Calculated properties

A (101̄0) slab of PbCdSSe (space group P6₃mc) (3.6 Å thick film) was studied in HSE06@PBE, where its calculated smallest direct gap equals 2.430 eV.
Within LDA, a (100) slab of Pb₃STe₂ (space group I4/mmm) (4.5 Å thick film) is found to have a calculated smallest direct gap of 1.132 eV.
A sheet of monoclinic InSe (space group C2/m) (3 layers) was studied in HSE06@PBE, where its calculated smallest direct gap equals 2.135 eV. Measurements on bulk InSe (rhombohedral, R3m) find a smallest direct gap of 1.35 eV.
A two-dimensional crystal of Ge₄SSeTe₂ (space group Pm) (1 ML) was studied in rev-vdW-DF2, where its calculated smallest direct gap equals 0.783 eV.
A two-dimensional crystal of CdBrI (space group P3m1) (number of layers: 2) was studied in PBEsol, where its calculated smallest direct gap equals 2.113 eV.
A (110) slab of hawleyite (cadmium sulfide) (10.4 Å thick film) was studied in PBE0@PBE, where its calculated smallest direct gap equals 3.223 eV. As measured, bulk CdS (sphalerite, F-43m) has a band gap of 2.42 eV (298 K).
Within PBE+D3(BJ), cubic diamond (carbon) is found to have a calculated smallest direct gap of 5.678 eV. Measurements on it find a smallest direct gap of 7.3 eV (diamond, 298 K).
Li₂BiNbO₆ (space group R3̄) was studied in HSE06@PBE, where its calculated smallest direct gap equals 2.984 eV.
A sheet of Sn2BiSb3Te8 (space group Pm) (1 layer) was studied in PBE0@PBE, where its calculated smallest direct gap equals 1.583 eV.
A (100) slab of Ga₄AlPAs₄ (space group I4̄m2) (6.0 Å thick film) was studied in PBE+D3, where its calculated smallest direct gap equals 0.820 eV.
A (112̄0) slab of wurtzite aluminum antimonide (6.5 Å thick film) was studied in HSE06@PBE, where its calculated smallest direct gap equals 1.594 eV. In experiments on bulk AlSb (F-43m), the smallest direct gap is 2.3 eV (300 K).
Within PBE, a (111) slab of silicon (H-passivated thin film, t = 12.6 Å) is found to have a calculated smallest direct gap of 1.713 eV. In experiments on bulk Si (Fd-3m), the smallest direct gap is 3.4 eV (298 K, at Γ).
A two-dimensional crystal of BiSbTe₃ (space group R3m) (number of layers: 3) was studied in PBE+D3, where its calculated smallest direct gap equals 0.391 eV.
A two-dimensional crystal of 3R-molybdenum disulfide (space group R3m) (number of layers: 2) was studied in r2SCAN+D3(BJ), where its calculated smallest direct gap equals 1.755 eV.
Within HSE06@PBE, the (11-20) surface of SrGaSiH (space group P3m1) (6.3 Å film) is found to have a calculated smallest direct gap of 0.981 eV.
Within LDA, a (100) slab of HfSnO₄ (space group Cmmm) (6.7 Å thick film) is found to have a calculated smallest direct gap of 1.954 eV.
A sheet of Janus SnSSe (space group P3m1) (5 layers) was studied in LDA, where its calculated smallest direct gap equals 0.582 eV.
Within PBE0@PBE, a (100) slab of GeSiO₄ (space group Pmn2₁) (4.1 Å thick film) is found to have a calculated smallest direct gap of 2.910 eV.
Within rSCAN, a (110) slab of 3C-silicon carbide (space group F4̄3m) (H-passivated thin film, t = 12.3 Å) is found to have a calculated smallest direct gap of 2.209 eV. Measurements on bulk SiC (cubic, F-43m) find a smallest direct gap of 6.0 eV (300 K).
Within PBE+D3(BJ), a (101̄0) slab of wurtzite zinc telluride (14.8 Å thick film) is found to have a calculated smallest direct gap of 1.624 eV. Measurements on ZnTe (P63mc) find a band gap of 2.3 eV (nanostructure, micro-photoluminescence of single nanowires at room temperature).
Within PBE, a (110) slab of beta-gallium nitride (6.4 Å thick film) is found to have a calculated smallest direct gap of 1.707 eV. Experimentally, bulk GaN (zincblende, F-43m) has a band gap of 3.3 eV (0 K).
GeSi₃ (space group Pmma) was studied in PBEsol, where its calculated smallest direct gap equals 0.533 eV.
thallium gallium telluride (space group I4/mcm) was studied in HSE06@PBE, where its calculated smallest direct gap equals 0.614 eV.
Within r2SCAN+rVV10, a two-dimensional crystal of Bi₂Sb₂SeTe₅ (space group C2/m) (1 ML) is found to have a calculated smallest direct gap of 1.167 eV.